Computed values

Q: What does DFT-HSE06 give for ordered Rb0.25K0.75Na0.5Li0.5Te (Fmm2)?
A: The energy of formation is -1.14 eV/atom.

Q: What does optB88-vdW give for Ag16SiGe (C2/m) (remark: doubtful: it includes the strain energy of another functional's geometry)?
A: The energy of formation is 0.07 eV/atom.

Q: What does TPSS give for ordered CsAl0.5Ga0.5C2O6 (P-1) (remark: doubtful: it includes the strain energy of another functional's geometry)?
A: The energy of formation is -1.77 eV/atom.

Task: estimate the DFT-r2SCAN result for Al2GaN2P (Cm).
Answer: energy of formation -0.80 eV/atom

Q: What does r2SCAN+SOC give for InPd2Hf (P4/mmm) (remark: doubtful: it includes the strain energy of another functional's geometry)?
A: The energy of formation is -0.67 eV/atom.

Q: What does DFT-r2SCAN give for Ba4Si2Te5S3 (P1)?
A: The energy of formation is -1.50 eV/atom.

Q: What does r2SCAN+rVV10 give for AlNaP2Se6 (C2)?
A: The energy of formation is -0.59 eV/atom.

Task: estimate the PBEsol+D3 result for Zn4La (Cmcm) (remark: doubtful: it includes the strain energy of another functional's geometry).
Answer: energy of formation -0.26 eV/atom
In the lab, it shows a formation enthalpy of -162 kJ/mol (powder, 298 K, solution calorimetry in liquid tin).

Task: estimate the DFT (LDA) result for a free-standing 2D crystal of Bi2OS2 (C2/m) (1 layer) (remark: doubtful: it includes the strain energy of another functional's geometry).
Answer: energy of formation -0.68 eV/atom

Q: What does MACE-MPA-0 (machine-learned potential) give for ordered Co3Si0.5Ge1.5 (Cm)?
A: The energy of formation is -0.13 eV/atom.

Task: estimate the PET-MAD-S 1.6 (machine-learned potential) result for CuMoTi2 (P4/mmm).
Answer: energy of formation -0.16 eV/atom

Task: estimate the r2SCAN+rVV10 result for AlFe5V4 (P4/mmm) (remark: doubtful: it includes the strain energy of another functional's geometry).
Answer: energy of formation -0.11 eV/atom

Q: What does DFT-HSE06 give for Ni3Pt4Fe (I4/mmm) (remark: doubtful: it includes the strain energy of another functional's geometry)?
A: The energy of formation is -0.43 eV/atom.

Task: estimate the rev-vdW-DF2 result for InAl5Se5S (Cm).
Answer: energy of formation -0.73 eV/atom

Task: estimate the r2SCAN+rVV10 result for Pt6Ir4AlCo (Amm2) (remark: not the ground state; doubtful: it includes the strain energy of another functional's geometry).
Answer: energy of formation -0.11 eV/atom

Task: estimate the BLYP+D3 result for Ag3AsS4 (Pmn21) (remark: doubtful: it includes the strain energy of another functional's geometry).
Answer: energy of formation -0.22 eV/atom